First-principles data

With PET-OMAD-S (machine-learned potential), we obtain for L12 LaPb3 [Pm-3m] a volume per atom of 29.5 A^3/atom. When it is measured, the volume is 29.52 Å³/atom (diffraction).
Calculations on SnGe [R-3m] with r²SCAN yield a volume per atom of 29.1 A^3/atom.
Calculations on NbWN2Cl2 [Cm] (+1.2% biaxial strain in the (100) plane) with PBE+D3(BJ) yield a volume per atom of 15.5 A^3/atom.
Calculations on Zn8S7Te [P3m1] (+2.4% uniaxial strain along [11-20]) with Stillinger-Weber (force field) yield a volume per atom of 21.3 A^3/atom.